[PBE] NaCl-type PSn (remark: without LO-TO splitting): highest zone-center phonon = 118 cm-1
[PET-OMat-S (machine-learned potential)] Hf2ZrC3 (I4/mmm) (remark: without LO-TO splitting): highest zone-center phonon = 613 cm-1
[PBE] molybdenum sulfide (MoS₂), atomically thin sheet, -0.5% uniaxial strain along a shortest lattice vector (remark: without LO-TO splitting): highest zone-center phonon = 460 cm-1
[MACE-MPA-0 (machine-learned potential)] PdTe2 (Pa-3), at 2 GPa (remark: without LO-TO splitting): highest zone-center phonon = 149 cm-1
[PBEsol] Pt-Cu-Al compound Pt₂CuAl (P4/mmm), +3.6% uniaxial strain along [001] (remark: without LO-TO splitting): highest zone-center phonon = 251 cm-1
[PBEsol] NiAs-type CuSn (P6₃/mmc), -0.5% uniaxial strain along [0001] (remark: without LO-TO splitting): highest zone-center phonon = 244 cm-1
[PBEsol] sodium magnesium arsenide (NaMgAs) (P4/nmm), at 1 GPa (remark: without LO-TO splitting): highest zone-center phonon = 318 cm-1
[PW91] 2H-Si, +1% uniaxial strain along [1-100] (remark: without LO-TO splitting): highest zone-center phonon = 497 cm-1 [measured: unstrained Si (4-layer polytype, P63/mmc): highest zone-centre phonon = 516 cm⁻¹ (powder, Raman at room temperature)]
[MACE-MPA-0 (machine-learned potential)] ordered Sn₁.₅Si₀.₅Pb (P3m1) (remark: without LO-TO splitting): highest zone-center phonon = 279 cm-1
[LDA] ordered Mg₀.₅Zn₀.₅O (R-3m), -0.5% biaxial strain in the (0001) plane (remark: without LO-TO splitting): highest zone-center phonon = 558 cm-1
[MACE-MPA-0 (machine-learned potential)] scandium lanthanum oxide (ScLaO₃) (C2/c) (remark: without LO-TO splitting): highest zone-center phonon = 662 cm-1
[MACE-MPA-0 (machine-learned potential)] iridium oxide (IrO₂) (P4₂/mnm), +1.5% biaxial strain in the (001) plane (remark: without LO-TO splitting): highest zone-center phonon = 627 cm-1 [measured: unstrained IrO2 (rutile, P42/mnm): highest zone-centre phonon = 752 cm⁻¹ (A1g, highest of Raman-active modes only, Raman scattering)]
[LDA] ordered MgS₀.₅Se₀.₅ (R3m) (remark: without LO-TO splitting): highest zone-center phonon = 350 cm-1
[PET-OMat-S (machine-learned potential)] ordered Ge₀.₇₅Si₀.₂₅ (R3m), -1.5% biaxial strain in the (0001) plane (remark: without LO-TO splitting): highest zone-center phonon = 393 cm-1
[PBE] ordered Al₀.₅Ga₀.₅F₃ (R-3), +2.25% biaxial strain in the (0001) plane (remark: without LO-TO splitting): highest zone-center phonon = 656 cm-1
[PET-OMat-S (machine-learned potential)] Ni-Co-Sn compound Ni₂CoSn (Fm-3m) (remark: without LO-TO splitting): highest zone-center phonon = 215 cm-1
[PET-OMat-S (machine-learned potential)] hafnium zirconium tin oxide (HfZr₂SnO₈) (Pmm2) (remark: without LO-TO splitting): highest zone-center phonon = 653 cm-1
[MACE-MPA-0 (machine-learned potential)] NiAs-type CrSb (P63/mmc), at 10 GPa (remark: without LO-TO splitting): highest zone-center phonon = 256 cm-1
[PBEsol] Li-Mg-Au-Sn compound LiMgAuSn (F-43m) (remark: without LO-TO splitting): highest zone-center phonon = 303 cm-1
[PBEsol] Al₂NP (P3m1), +1% biaxial strain in the (0001) plane (remark: without LO-TO splitting): highest zone-center phonon = 642 cm-1
[SevenNet-l3i5 (machine-learned potential)] ordered Ta₀.₇₅Nb₀.₂₅C (Pm-3m), +2.4% biaxial strain in the (001) plane, other dimensions held (remark: without LO-TO splitting): highest zone-center phonon = 519 cm-1
[PBE] zinc-blende CdSe, at 4 GPa (remark: without LO-TO splitting): highest zone-center phonon = 178 cm-1 [measured: CdSe (zincblende, F-43m) at ambient pressure: zone-centre TO phonon = 169 cm⁻¹ (300 K)]
[WC] calcium zirconium tin oxide (Ca₂ZrSnO₆) (P4/mmm) (remark: without LO-TO splitting): highest zone-center phonon = 830 cm-1
[PET-MAD-S 1.6 (machine-learned potential)] lead mercury selenide (PbHgSe₂), atomically thin sheet, -0.75% biaxial strain in its plane (remark: without LO-TO splitting): highest zone-center phonon = 178 cm-1
[r²SCAN] rock-salt AsIn (remark: without LO-TO splitting): highest zone-center phonon = 112 cm-1 [measured: AsIn (F-43m): highest zone-centre phonon = 216.3 cm⁻¹ (Raman line scan)]
[MACE-MPA-0 (machine-learned potential)] Ga7N3As3Sb (R3m) (remark: without LO-TO splitting): highest zone-center phonon = 472 cm-1
[GFN1-xTB (tight binding)] ordered GaP₀.₅As₀.₅ (R3m), on the lattice of In2PAs (remark: without LO-TO splitting): highest zone-center phonon = 260 cm-1
[MACE-MPA-0 (machine-learned potential)] ordered VSn₀.₅Si₀.₅O₄ (Imm2) (remark: without LO-TO splitting): highest zone-center phonon = 778 cm-1
[EAM (force field)] L12 Ag₃Mg (Pm-3m), +1% biaxial strain in the (001) plane (remark: without LO-TO splitting): highest zone-center phonon = 277 cm-1
[Tersoff (force field)] SiGe (Imm2), +2% biaxial strain in the (001) plane, other dimensions held (remark: without LO-TO splitting): highest zone-center phonon = 478 cm-1 [measured: Si0.5Ge0.5 (diamond-type random alloy, Fd-3m): highest zone-centre phonon = 490 cm⁻¹ (film, 300 K, Raman scattering)]
[MACE-MPA-0 (machine-learned potential)] AsInO₄ (Cmmm) (remark: without LO-TO splitting): highest zone-center phonon = 731 cm-1
[PBE] cadmium fluoride (CdF₂) (P4₂/mnm) (remark: without LO-TO splitting): highest zone-center phonon = 428 cm-1 [measured: CdF2 (Fm-3m): highest zone-centre phonon = 315 cm⁻¹ (300 K, Raman scattering)]